Au4AgIn in C2/m by rev-vdW-DF2 -> density of states within about 0.2 eV of the Fermi energy 0.319 states/eV per atom
B31 NiSi, (001) biaxial strain, ε = +3% by DFT-HSE06 -> cell volume per atom 12 A^3/atom; vs experimental value: unstrained NiSi (Pnma): volume 12.10 Å³/atom (diffraction)
Hf2RuCu in Fm-3m by DFT-r2SCAN -> lowest optical phonon frequency at Γ (imaginary shown as negative) 118.8 cm⁻¹
LaYAgAl in P4mm by SCAN+rVV10 -> formation enthalpy -0.4 eV per atom
ScAlN2 in Pmc21, +1.5% uniaxial strain along [010] by PET-MAD-S 1.6 (machine-learned potential) (remark: doubtful: it relaxed to a cell whose proportions differ from the given one's by over 8%) -> cell volume per atom 12 A^3/atom
MgBe2ZnS4 in P-42m, (001) biaxial strain, ε = +2% by DFT-HSE06 -> strain perpendicular to the (001) plane -1.961 %
ZrGe2C3 in Imm2 by B3LYP -> calculated direct band gap 2.134 eV
W2InSi3 in P4mm by DFT-r2SCAN (remark: doubtful: two programs disagree under PBEsol) -> crystallographic density Dx 10.40 g/cm^3
WRh3 in I4/mmm, at 5 gigapascals by DFT-HSE06 -> density of states within about 0.2 eV of the Fermi energy 0.783 states/eV per atom, average Fermi velocity 3.776 10⁵ m/s
Ga2AlP2As in P3m1 by GFN1-xTB (tight binding) -> compression modulus 62 GPa
Pb3CdSn2S6 in C2/m by DFT-PBEsol -> elastic Debye temperature θD 228.2 K
Ti3Se2S4 in C2/m, at 2 GPa by BEEF-vdW -> cell volume per atom 20 A^3/atom
beta-NaN3 by DFT (LDA) -> formation enthalpy -0.3 eV per atom; vs experimental value: formation enthalpy 21.7 kJ/mol (298.15 K)
TiMo2TaSi4 in Pmm2, -1.5% uniaxial strain along [010] by HISS -> cell volume per atom 14 A^3/atom
Li5AgCu4 in Cmmm, -2.25% uniaxial strain along [100], other dimensions held by mBEEF -> density of states within about 0.2 eV of the Fermi energy 0.294 states/eV per atom
MgCd4S2Se3 in Imm2 by PET-OMat-S (machine-learned potential) -> cell volume per atom 28 A^3/atom
Zr4RuCu in P4/mmm by SevenNet-0 (machine-learned potential) -> elastic tensor component C44 11.73 GPa, Poisson's ratio (Voigt–Reuss–Hill average) 0.433, longitudinal wave velocity of the polycrystalline aggregate 4.155 km/s, vt (polycrystal) 1.432 km/s, elastic Debye temperature θD 179.6 K
Ru2TiAl3 in Amm2 by PET-OMat-S (machine-learned potential) -> formation enthalpy -0.6 eV per atom
MgZnO2 in P4/mmm, at 15 gigapascals by DD-r2SCANH -> calculated direct band gap 6.611 eV; vs experimental value: MgZnO2 (alloy, P63mc): band gap 4.5 eV (film)
MgHfN2 in R-3m, at 5 gigapascals by DFT-PBEsol -> cell volume per atom 11 A^3/atom
Al3As2Sb in P31m, on the lattice of Ga3As2Sb by TASK -> calculated direct band gap 2.281 eV
SrCaO2 in R-3m by rigid-ion Morse (force field) -> cell volume per atom 15 A^3/atom
InGaN2 in P-4m2, (100) biaxial strain, ε = +1% by GFN1-xTB (tight binding) -> ΔE vs. the undeformed cell 1.465 meV atom⁻¹, average in-plane stress (σxx + σyy)/2 (tensile > 0) 1.548 GPa
SrPbF6 in P312 by PET-MAD-S 1.6 (machine-learned potential) -> GH 14.25 GPa, Young's modulus E in the Hill approximation 34.87 GPa, elastic tensor component C11 27.04 GPa, elastic tensor component C12 10.92 GPa, elastic tensor component C13 20.07 GPa, elastic tensor component C33 51.24 GPa